DFT results

compound, symmetry, system, method, V/N [Å³ per atom], lab value
Laves phase CsBi2, Fd-3m, -, PBEsol, 37.3, -
intermetallic Ru2CoNiAl4, "R-3m, rhombohedral", +3.6% uniaxial strain along [0001], PET-OMat-S (machine-learned potential), 12.9, -
Ba2ZrTiO6 (barium zirconium titanium oxide), "P4/mmm, tetragonal", +1% biaxial strain in the (100) plane, PET-MAD-S 1.6 (machine-learned potential), 14.0, -
AlAs2Ga2P, "P3m1, trigonal", -, LDA, 21.3, -
HfTa2Mo2C5 (hafnium tantalum molybdenum carbide), "C2/m, monoclinic", -, PBE, 11.2, -
AsBP2Sb2, "Cm, monoclinic", -, PBE+D3(BJ), 21.8, -
Cs4Ge3S3, "Fmm2, orthorhombic", at 0.5 GPa, r2SCAN, 35.8, -
Ga2AlN3 (gallium aluminum nitride), "P3m1, trigonal", +1% biaxial strain in the (11-20) plane, PET-OMAD-S (machine-learned potential), 11.2, -
β-Ge3N4, P63/m, +3.6% uniaxial strain along [1-100], MACE-MPA-0+D3(BJ) (machine-learned potential), 12.6, -
TaRu2IrO8 (tantalum ruthenium iridium oxide), "Imm2, orthorhombic", at 10 GPa, SevenNet-l3i5 (machine-learned potential), 10.8, -
PdRuSi (palladium ruthenium silicide), "Amm2, orthorhombic", -, PBEsol, 13.7, -
cubic Na3SbSe4, -, -, PBEsol, 26.3, volume 26.38 Å³/atom (diffraction)